Simulation summary

r2SCAN, against HSE06's band edges gives interstitial Cl in ErVO4 (I41/a) (remark: 4f levels left out) a donor level below the CBM of 1.79 eV, an E_A − E_V of 2.48 eV and a min(E_T − E_V, E_C − E_T) for the deepest defect level of 1.79 eV. r2SCAN+rVV10 predicts that CaNiIn4 (Cmcm) (no spin) has a density of 7.02 g/cm^3, an atomisation energy per atom of 3.34 eV/atom and a DOS at the Fermi level of 0.326 per eV per atom. r2SCAN+rVV10 predicts that the (001) face of Sn3AuSe2 (I4/mmm) has a workfunction of 4.1 eV. r2SCAN+U gives V2ZnBa2O8 (P2_1/c) a net spin moment of 0.0 μ_B/atom. r2SCAN's bands with HSE06's correction to the gap (without spin-orbit coupling) gives Fe2TiSi (Fm-3m) (temperature: 300, doping: 20) a calculated E_CBM − E_VBM of the bands used (negative for an overlap) of 1.93 eV. HSE06 predicts that GaBiTeO6 (P-31c) has a calculated E_g^dir of 3.94 eV. In the lab, GaBiTeO6 (P312) shows a band gap of 3.49 eV (298 K, UV-vis diffuse reflectance). LDA gives Sr2Ag2Sn (C2/c) (compare: mixture) a LDA equilibrium volume of 25.65 Å3/atom and a formation energy in the local density approximation of -0.494 eV/atom. r2SCAN+U predicts that Nb8Co7NiLa8Ca8O48 (P1) has a shear modulus of 68 GPa and a Young's modulus of elasticity of 179 GPa. r2SCAN+U, with faces that a learned potential relaxed and DFT didn't gives Tl3MnO4 (P63) a nanoparticle formation energy ΔE_f at a size of 5 nm, using slab models relaxed only with a machine-learned interatomic potential of -1.092 eV/atom. r2SCAN predicts that the (104) face of MoYN2 (Pnma) has a surface energy of 2.0 J/m2. r2SCAN gives the (011) face of GaV5C2 (Immm) a surface energy of 2.6 J/m2. r2SCAN predicts that the (010) face of AlInN2 (Pmc2_1) has an electron affinity at the semilocal level of 3.65 eV and a VBM depth below vacuum (semi-local functional) of 5.48 eV.